First-principles data

Formula & Space group & Theory & Cell volume per atom [Å^3/atom] & observed \\
\hline
WCoB & P-62m, No. 189 & r²SCAN & 10.2 & WCoB (Pnma): volume = 10.20 Å³/atom (diffraction) \\
La2BeNiO6 & Fm-3m, No. 225 & r2SCAN+U & 10.4 & - \\
Mn4FePt & Cmmm, No. 65 & r²SCAN & 13.8 & - \\
potassium iron disulfide & I-42d, No. 122 & GGA-PBE & 25.7 & KFeS2 (C2/c): volume = 24.80 Å³/atom (diffraction) \\
AgCo3CrS5 & R3m, No. 160 & r²SCAN & 18.7 & - \\
SnP2Se6 & P-31c, No. 163 & r2SCAN+rVV10 & 26.1 & - \\
(H3O)UO2(PO4) & P21, No. 4 & r2SCAN+rVV10 & 12.5 & - \\
CuAlGeSe4 & I-4, No. 82 & r2SCAN+rVV10 & 23.3 & - \\
Sc2OCl & P-3m1, No. 164 & HSE06+D3 & 15.8 & - \\
elemental silicon & P41212, No. 92 & r²SCAN & 20.6 & Si (Fd-3m): volume = 20.02 Å³/atom (298 K, diffraction) \\
B4O5S & C2, No. 5 & GGA-PBE & 30.7 & - \\
SrCaFe2O5 & P4/mmm, No. 123 & r²SCAN & 12.2 & - \\